Within r2SCAN, β-TaNO (P21/c, #14) (+1.6% isotropic strain within the (010) plane) is found to have a cell length a of 5.052 Å, a cell parameter along the b axis of 4.982 Å, a c of 5.270 Å, a theoretical density of 10.72 g/cc, an average nearest-neighbor distance of 2.021 Å and a min. O–1NN distance of 2.005 Å. In the lab, TaNO (baddeleyite (monoclinic), P21/c) shows a = 4.967, b = 5.035, c = 5.183 Å (300 K, powder XRD, on the paper's own axes).
cubic Laves phase TiCr2 (+0.5% strain applied along the [111] axis) was studied in r2SCAN (remark: without LO-TO splitting), where its highest-frequency Γ mode without LO–TO splitting equals 409 cm^-1.
CsRbCdMg2O4 (Cm) was studied in mTASK (remark: doubtful), where its harmonic average of the effective mass of holes over crystal directions equals 2.360 m0.
Ti3Au (I4/mmm, #139) was studied in optB88-vdW (remark: doubtful), where its avg. Fermi velocity vF equals 1.750 10⁵ m/s.
Ru2RhNiAl4 (Pmm2, #25) (-1% strain applied along the [100] axis) was studied in r2SCAN, where its electrical resistivity at 300 K equals 5 micro-ohm cm.
Within HSE06, InScCu2O2Te2 (P4mm, #99) (pressure: 5 GPa) is found to have a density of states N(E) averaged over approximately EF ± 0.2 eV of 0.188 states/eV per atom.
Within r2SCAN-L, Cd2SnPbPAs3 (P1) is found to have a formation energy from the elements of -0.1 eV/atom.
Within rSCAN, ordered AlAs0.5Sb0.5 (P-4m2, #115) is found to have a harmonic average of the effective mass of holes over crystal directions of 0.220 m0.